Crystal & Symmetry & measured & Functional & Result \\
\hline
YAc(CN2)3 & R3 & - & HSE06 & calculated least direct gap 5.13 eV; calculated band gap with spin-orbit coupling 4.93 eV; calculated least direct gap with spin-orbit coupling 5.08 eV \\
Cs2KFeF6 & Fm-3m & - & HSE06 & calculated least direct gap 6.37 eV \\
CsGaSe2-mC64 & - & - & HSE06 & calculated least direct gap 2.98 eV; calculated band gap with spin-orbit coupling 2.96 eV \\
Gd2(C3H2O6)3·6H2O & R32 & - & HSE06 & calculated least direct gap 5.85 eV \\
Ca2CdCl6 & C2/m & - & HSE06 & calculated least direct gap 5.37 eV; calculated band gap with spin-orbit coupling 5.37 eV \\
half-Heusler LiAlSn & - & - & r2SCAN & calculated least direct gap 1.54 eV; calculated band gap with spin-orbit coupling 0.19 eV \\
C15H26O3S & P1 & - & HSE06 & calculated least direct gap 5.93 eV; calculated band gap with spin-orbit coupling 5.86 eV \\
NiIBr & P63mc & - & r2SCAN+U+rVV10 & calculated least direct gap 1.91 eV; calculated band gap with spin-orbit coupling 1.22 eV \\
Y2MgRhO6 & P21/c & - & r2SCAN & calculated least direct gap 0.27 eV \\
FrInO2 & I-42d & - & HSE06 & calculated least direct gap 3.09 eV; calculated band gap with spin-orbit coupling 3.07 eV; calculated least direct gap with spin-orbit coupling 3.07 eV \\
AmMoO4 & C2/c & - & HSE06 & calculated least direct gap 1.09 eV \\
Na2WMoO6 & P21/c & - & HSE06 & calculated least direct gap 0.60 eV \\
C9H17NO6 & P21 & - & HSE06 & calculated least direct gap 6.50 eV; calculated band gap with spin-orbit coupling 6.50 eV \\
Li4MgTeO6 & C2 & - & HSE06 & calculated least direct gap 5.69 eV; calculated band gap with spin-orbit coupling 5.39 eV; calculated least direct gap with spin-orbit coupling 5.69 eV \\
orthorhombic YMnO3 & Pnma & YMnO3 (P63cm): optical gap 1.35 eV (powder, absorption edge) & HSE06 & calculated least direct gap 1.92 eV \\
NaNi(SO4)F·2H2O & P21/m & - & HSE06 & calculated least direct gap 6.21 eV \\